Computed values

According to SevenNet-l3i5+D3(BJ) (machine-learned potential), CdZnSeTe [Pmm2] (-2.4% (100) biaxial strain) has a volume of 27.7 Å³ per atom.

According to PBEsol, Sr2ZrHfO6 [Amm2] (started as Cm) has a volume of 14.0 Å³ per atom.

According to PBE, HfNbN2 [P4/mmm] has a volume of 11.3 Å³ per atom.

At the rigid-ion Morse (force field) level, Sn3SiO8 [R-3] shows a volume of 10.3 Å³ per atom.

At the LDA level, indium aluminum antimonide (InAl3Sb4) [R3m] shows a volume of 29.7 Å³ per atom.

At the PBE level, PbZrO3 [Amm2] (-1.2% biaxial strain in the (001) plane) shows a volume of 14.8 Å³ per atom. Experiment gives unstrained PbZrO3 (Amm2) a volume of 14.36 Å³/atom (diffraction).

At the PBE level, B3AlN2As2 [P3m1] shows a volume of 11.5 Å³ per atom.

At the PBEsol level, ZrWTe8 [P422] shows a volume of 28.9 Å³ per atom.